Computed values

HSE06 gives YZr2N3 (I4/mmm) a volume of 12.6 Å³ per atom.

PBEsol predicts that CsZn4P3 (P4/mmm) has a volume of 20.7 Å³ per atom. As measured, it has a volume of 21.56 Å³/atom (200 K, diffraction).

r2SCAN predicts that LaInO3 (P63/mmc) (+2.4% biaxial strain in the (0001) plane) has a volume of 16.0 Å³ per atom. Experiment gives unstrained LaInO3 (Pnma) a volume of 13.97 Å³/atom (295 K, diffraction).

PBEsol predicts that intermetallic V2In (I4/mmm, tetragonal) has a volume of 15.5 Å³ per atom.

r2SCAN+SOC gives Ta4Pt (I4/m) a volume of 17.3 Å³ per atom.

PBEsol predicts that Cd3Pt6CoNi2 (C2/m) has a volume of 14.8 Å³ per atom.

r2SCAN+D3(BJ) predicts that TaTi3S4Se4 (P3m1, trigonal) has a volume of 20.7 Å³ per atom.

MACE-MPA-0 (machine-learned potential) predicts that the magnesium hafnium carbide MgHf3C4 (Pm-3m, cubic) has a volume of 12.5 Å³ per atom.

r2SCAN predicts that the calcium hafnium oxide Ca2Hf3O8 (C2/m, monoclinic) has a volume of 14.1 Å³ per atom.

TM predicts that intermetallic MnFe (P4/mmm, tetragonal) has a volume of 10.3 Å³ per atom.

PBEsol gives intermetallic In4LaY (F-43m, cubic) a volume of 25.4 Å³ per atom.

PET-OMat-S (machine-learned potential) gives the silver zinc germanide Ag4Zn2Ge (Cmmm, orthorhombic) a volume of 17.9 Å³ per atom.

HSEsol gives intermetallic LaNiZnGa2 (I-4m2, tetragonal) a volume of 18.1 Å³ per atom.

AM05 gives TaCr2Mn (F-43m) a volume of 12.4 Å³ per atom.

PET-OMat-S (machine-learned potential) predicts that A15 vanadium-gallium has a volume of 13.7 Å³ per atom.

WC predicts that the potassium rhodium selenide KRhSe2 (R-3m, rhombohedral) has a volume of 22.4 Å³ per atom.

HSE06 predicts that the strontium zirconium titanium oxide Sr2ZrTiO6 (Pm, monoclinic) has a volume of 17.5 Å³ per atom.

SevenNet-l3i5 (machine-learned potential) gives AgMn2GaTe4 (I-42m) a volume of 32.0 Å³ per atom.

LDA gives AuPS2 (Cm, monoclinic) a volume of 20.2 Å³ per atom.

HSE06 predicts that Y2TeSe (P4mm) has a volume of 26.5 Å³ per atom.

AM05 predicts that titanium aluminium carbide 312 MAX phase has a volume of 12.4 Å³ per atom.

HSE06 gives ZrSi2C3 (Imm2, orthorhombic) (+3% uniaxial deformation along [010]) a volume of 12.2 Å³ per atom.

TM gives ordered Ti0.5Zr1.5Pd (P4mm, tetragonal) a volume of 18.8 Å³ per atom.

vdW-DF-cx predicts that antifluorite magnesium methanide ((001) biaxial strain, ε = +1.5%) has a volume of 14.2 Å³ per atom.

LDA gives SrAg2Se2 (I4/mmm) a volume of 21.7 Å³ per atom.

PET-OMat-S (machine-learned potential) gives Cd3HgS3Se (R3m, rhombohedral) a volume of 27.3 Å³ per atom.

PBEsol predicts that Si7C (Pmm2, orthorhombic) (+2.4% uniaxial deformation along [010]) has a volume of 17.3 Å³ per atom.

r2SCAN+SOC predicts that the barium strontium zinc oxide BaSr2Zn3O6 (C2, monoclinic) has a volume of 15.7 Å³ per atom.

rigid-ion Morse (force field) gives magnesium metastannate (R32, rhombohedral) a volume of 11.4 Å³ per atom.

r2SCAN predicts that Fr2ZnTe2 (Ibam) has a volume of 45.2 Å³ per atom.

PBEsol predicts that intermetallic SrPtGaSn2 (Fmm2, orthorhombic) has a volume of 23.7 Å³ per atom.

PBEsol gives the hafnium tin oxide HfSnO4 (Cmmm, orthorhombic) ((001) biaxial strain, ε = -4.5%) a volume of 11.6 Å³ per atom.